| Crystal | Symmetry | Case | observed | Theory | V/N [A^3/atom] |
|---|---|---|---|---|---|
| rhombohedral ordered Mg0.2Hg0.8O | R3m | - | - | AM05 | 16.3 |
| hexagonal Na2Se | P6_3/mmc | 0.5 GPa | Na2Se (Fm-3m) at ambient pressure: volume 26.31 Å³/atom (diffraction) | MACE-MPA-0+D3(BJ) (machine-learned potential) | 21.5 |
| trigonal CrMoS2Se2 | P3m1 | (0001)-plane biaxial strain: -2.4% | - | rev-vdW-DF2 | 17.9 |
| tetragonal F6MnNaV | P4_2nm | (001)-plane biaxial strain: +0.5% | - | CHGNet 0.3.0 (machine-learned potential) | 13.5 |